Calculated properties

PdAsSe (C2/c)
functional: r2SCAN+rVV10
computed least direct gap: 0.87 eV

lead(II) iodide (PbI$_2$) (I4$_1$/amd)
functional: r2SCAN+rVV10
volume: 43.4 Å³ per atom
lab value: PbI2 (R-3m): volume = 41.84 Å³/atom (diffraction)

Zn$_5$N$_2$Te$_2$ (C2)
functional: r²SCAN
volume: 22.4 Å³ per atom

NaBa$_2$N (sodium barium nitride) (P$\bar{3}$m1)
functional: r2SCAN+rVV10
net moment: 0.00 μB per atom

LaNiSi (lanthanum nickel silicide) (P2$_1$3)
functional: a learned potential, Reuss's bound at 300 K, on a structure that the potential relaxed and DFT didn't
Reuss bulk modulus at 300 K by a learned potential: 94.1 GPa

Lu2SnC (P63/mmc), wavelength: 633, thickness: 10
functional: GGA-PBEsol
least plasma energy over polarisations: 1.57 eV
reflectance at 633 nm: 58 %
plasmonic quality −ε1/ε2 at 633 nm: 0.23
lightness L*: 78
redness a*: 0.00
yellowness b*: 10

Sc2(CN2)3 (C2/m)
functional: r2SCAN+rVV10
remark: without LO-TO splitting
top optical phonon: 2087 cm⁻¹

LaZrTaO$_6$ (lanthanum zirconium tantalum oxide) (P321)
functional: r²SCAN
electronic permittivity: 4.41
lowest optical vibration at Γ: 57 cm⁻¹
highest vibration at Γ, with the longitudinal shift: 792 cm⁻¹
mean frequency of the polar vibrations: 138 cm⁻¹

Bi$_4$Re$_2$O$_{13}$ (bismuth rhenium oxide) (P2$_1$)
functional: r2SCAN+rVV10
remark: without LO-TO splitting
top optical phonon: 995 cm⁻¹

VFe$_2$ intermetallic (I4/mmm)
functional: r²SCAN
largest atomic moment: 2.64 μB
magnetisation: 1.07 T
size of the spin polarisation at Fermi level: 6 %

PbIn$_2$S$_4$ (lead indium sulfide) (Fd$\bar{3}$m)
functional: HSE
computed least direct gap: 2.41 eV

MoNiP8 (P-31c)
functional: GGA-PBEsol
density: 4.65 g/cm³
states at Fermi level: 0.20 per eV per atom

YZnGa intermetallic (P6$_3$mc)
functional: r²SCAN
energy of formation: -0.68 eV per atom

lead hafnate (PbHfO$_3$) (I4cm)
functional: r²SCAN
energy of formation: -2.75 eV per atom

Cu$_3$MgS$_8$ (copper magnesium sulfide) (R$\bar{3}$)
functional: r²SCAN
ratio of the second-greatest to the greatest of the three principal plasma energies: 1
mean ε2 of the transitions between bands from 800 to 2500 nm: 11.6
mean absorption of a small sphere in water from 700 to 1350 nm: 25.0 μm² per μm³
mean absorption of a small sphere in water from 400 to 700 nm: 7.7 μm² per μm³

Rb$_3$LuGe$_3$O$_9$ (P6$_3$/mmc)
functional: r²SCAN
volume: 18.9 Å³ per atom

bismuth arsenide (BiAs) (Fm$\bar{3}$m)
functional: r2SCAN+rVV10
net moment: 0.00 μB per atom

K2ZnSn2Se6 (P4/ncc)
functional: r2SCAN+rVV10
volume: 29.5 Å³ per atom
lab value: volume = 29.55 Å³/atom (293 K, diffraction)

TiZnAl$_2$ intermetallic (I$\bar{4}$m2)
functional: r²SCAN
remark: the magnetic order is undecided
net moment: 0.00 μB per atom

LiSrP (lithium strontium phosphide) (P$\bar{6}$m2)
functional: r2SCAN+rVV10
remark: without LO-TO splitting
top optical phonon: 433 cm⁻¹

δ-tantalum mononitride (Fm$\bar{3}$m)
functional: r²SCAN
volume: 10.6 Å³ per atom
lab value: TaN (P6/mmm): volume = 11.31 Å³/atom (diffraction)

CdGeS$_3$ (I$\bar{4}$2d)
functional: HSE
computed band gap: 3.13 eV

KLuZn$_2$Ge$_2$ (potassium lutetium zinc germanide) (P$\bar{3}$m1)
functional: r2SCAN, from the Fermi surface
mean plasma frequency: 2.19 eV

ThPaB4C2 (Pmm2)
functional: GGA-PBEsol
computed band gap: 0.00 eV

Ba$_2$CdAs$_2$ (barium cadmium arsenide) (Cmc2$_1$)
functional: the Wannier-Mott model (on r2SCAN's masses and permittivity)
radius of the exciton by the Wannier-Mott model: 45.1 Å
binding energy of the exciton by the Wannier-Mott model: 0.017 eV

CeNiAsN (P4/nmm)
functional: r²SCAN
net moment: 0.00 μB per atom

CsCu$_4$P$_2$ (cesium copper phosphide) (Cmmm)
functional: r²SCAN
energy above competing phases: 11 meV/atom
states at Fermi level: 0.32 per eV per atom

Sc$_3$AlO (scandium aluminum oxide) (Pm$\bar{3}$m)
functional: isotropic Eliashberg theory in r2SCAN
superconducting temperature by isotropic Eliashberg theory in r2SCAN: 0.5 K

La3Zn (Cmcm)
functional: r²SCAN
volume: 31.4 Å³ per atom

NaAsSe2 (Cc)
functional: r2SCAN+rVV10
density: 4.12 g/cm³
energy above competing phases: -34 meV/atom
cohesive energy: 3.04 eV/atom

Bi$_2$MgGeO$_6$ (R3)
functional: r²SCAN
volume: 12.1 Å³ per atom

Cd$_2$Pt$_3$O$_8$ (cadmium platinum oxide) (R$\bar{3}$m), temperature: 300
functional: Boltzmann equation in PET-MAD, on a structure that the potential relaxed and DFT didn't
mean lattice thermal conductivity at 300 K by the Boltzmann equation in a learned potential: 16.10 W/(m K)
lattice thermal conductivity in its best direction at 300 K by the Boltzmann equation in a learned potential: 19.69 W/(m K)
lattice thermal conductivity in its worst direction at 300 K by the Boltzmann equation in a learned potential: 8.92 W/(m K)
ratio of the best direction's lattice thermal conductivity to the worst's at 300 K by the Boltzmann equation in a learned potential: 2.21
mean lattice thermal conductivity with one isotope of each element at 300 K by the Boltzmann equation in a learned potential: 16.31 W/(m K)
mean width of the phonons, as a share of their frequency, at 300 K by the Boltzmann equation in a learned potential: 1.0 %